Computed values

compound & space group & system & method & remark & ionization potential [eV] & expt. \\
\hline
trigonal Ga$_2$AlN$_3$ (gallium aluminum nitride) & P3m1, trigonal & (11$\bar{2}$0)-oriented surface, film 6.3 angstroms in thickness & DFT-LDA & - & 6.02 & - \\
CdO & F-43m & (110) surface, 7.2 Å film & PBE+SOC & - & 5.46 & - \\
cubic K$_2$S (potassium sulfide) & Fm$\bar{3}$m, cubic & (111)-oriented surface, film 17.2 angstroms in thickness & GGA-PBE & - & 3.20 & - \\
tetragonal GeSi$_2$ & I$\bar{4}$m2, tetragonal & (100)-oriented surface, H-capped slab of thickness 7.9 Å & GGA-PBE & - & 4.67 & - \\
monoclinic WSSe & Cm, monoclinic & nanosheet, 2-layer-thick film & PBE+D3(BJ) & doubtful & 5.08 & - \\
strontiofluorite (strontium fluoride) & - & (110)-oriented surface, film 6.1 angstroms in thickness & GGA-PBE & - & 5.75 & SrF2 (Fm-3m): ionisation energy = 10.96 eV (printed as work function, Fermi energy plus half the gap) \\
monoclinic HfZrS$_4$ (hafnium zirconium sulfide) & C2/m, monoclinic & nanosheet, 2-layer-thick film & PBE+D3(BJ) & - & 6.33 & - \\
hexagonal WS$_2$ (tungsten disulfide) & P6$_3$/mmc, hexagonal & nanosheet, 1-layer-thick film & PBE+D3(BJ) & - & 5.69 & WS2 (R3m): ionisation energy = 5.74 eV (film, 1 layer) \\